HfK2O4Sr in P2/c by DD-r2SCANH with spin-orbit coupling => calculated energy gap 6.92 eV
K2AgSbI6 in P-3 by r2SCAN+rVV10 => atomic volume 40.8 Å3/atom
L21 CeCu2In by DFT-PBE => bulk modulus 81 GPa; vs experiment: bulk modulus 97 GPa (295 K, powder X-ray diffraction under pressure)
LuNi2Sc in Fm-3m by DFT (r2SCAN) => formation energy from the elements -0.43 eV/atom
Sr2NBr in R-3m by DFT-PBE => atomic volume 25.0 Å3/atom; vs experiment: volume 24.37 Å³/atom (diffraction)
LiBaLaTe3 in Cmcm by DFT-PBE => density 5.23 g/cm3, energy relative to competing phases -7 meV/atom, cohesive energy 4.04 eV/atom
AlCrF5 in P-1 by r2SCAN+U => formation energy from the elements -3.35 eV/atom
Sc3Mg in P63/mmc by DFT-PBE => magnetic moment per atom 0.21 μ_B/atom
LuBe2F7 in Cmmm by DFT-PBE => formation energy from the elements -3.54 eV/atom
CdF6Pb2 in Immm by hybrid DFT (HSE06) => calculated energy gap 5.19 eV
AgScSe2 in P2_12_12_1 by DFT (r2SCAN) => atomic volume 22.3 Å3/atom
As2GdY2 in R-3m by DFT (r2SCAN) => density 5.71 g/cm3, energy relative to competing phases 94 meV/atom, cohesive energy 4.96 eV/atom, density of states at the Fermi energy 0.50 per eV per atom